Simulation summary

Mn3TeO6 in R3 was studied in LAK, where its net magnetic moment equals 0.51 μB/atom.

Within PBEsol, a freestanding sheet of VTaSe₂S₂ (in the TaSnSe₂S₂ lattice) is found to have a net magnetic moment of 0.33 μB/atom.

cubic PdFe in Pm3̄m was studied in r2SCAN (remark: not the ground state), where its net magnetic moment equals 1.78 μB/atom. As measured, PdFe (alloy, Fm-3m) has a saturation moment per atom of 1.685 μB (magnetic induction).

cubic IrMgBa₂O₆ in Fm3̄m (under 20 GPa pressure) was studied in SCAN (remark: not the ground state), where its net magnetic moment equals 0.00 μB/atom.